GGA-PBEsol run on CuPt-ordered InP0.5As0.5, biaxially strained by -1% in the (0001) plane finished: average volume per atom = 26.3 Å^3/atom
GGA-PBE run on tetragonal Y2Co2AlAs (#99) finished: average volume per atom = 18.5 Å^3/atom
GGA-PBE run on rhombohedral ordered Ga0.5Al0.5P (#160) finished: average volume per atom = 20.9 Å^3/atom
PET-OMAD-S+D3(BJ) (machine-learned potential) run on trigonal ordered Cd0.5Zn0.5Se (#156) finished: average volume per atom = 24.4 Å^3/atom
GGA-PBEsol run on orthorhombic ordered K0.6Na0.4Cl (#71), -0.5% [010] uniaxial strain finished: average volume per atom = 26.7 Å^3/atom
GGA-PBEsol run on AlN (aluminum nitride), +1.6% [11-20] uniaxial strain finished: average volume per atom = 10.5 Å^3/atom [lab value: unstrained AlN (P63mc): volume = 10.43 Å³/atom (diffraction)]
PET-OMat-S (machine-learned potential) run on rhombohedral In4NPSb2 (#160) finished: average volume per atom = 28.3 Å^3/atom
PET-OMAD-S (machine-learned potential) run on CuAu-I Ga0.5Al0.5As finished: average volume per atom = 22.8 Å^3/atom
GGA-PBE run on hexagonal TaV5N6 (#187) finished: average volume per atom = 9.1 Å^3/atom
PET-OMAD-S (machine-learned potential) run on orthorhombic Ba2SnTiO6 (#38), +1% [001] uniaxial strain finished: average volume per atom = 13.6 Å^3/atom
r²SCAN+SOC run on orthorhombic WCrGe2Si2 (#38) finished: average volume per atom = 13.5 Å^3/atom
PBE+D3(BJ) run on hexagonal ReSSe (#186), P = 3 GPa finished: average volume per atom = 16.9 Å^3/atom
SevenNet-0 (machine-learned potential) run on orthorhombic TiCuAl2 (#44), +1.5% [010] uniaxial strain finished: average volume per atom = 15.0 Å^3/atom
DFT-LDA run on trigonal Mg2ZnO3 (#164), biaxially strained by +2.4% in the (0001) plane finished: average volume per atom = 9.7 Å^3/atom
GGA-PBE run on cubic Ag (elemental silver) (#229) finished: average volume per atom = 18.0 Å^3/atom [lab value: Ag (Fm-3m): volume = 17.05 Å³/atom (293 K, diffraction)]
PET-OMat-S (machine-learned potential) run on Sc6HgAlC2 (P4/mmm), -1.5% biaxial strain in the (001) plane finished: average volume per atom = 18.1 Å^3/atom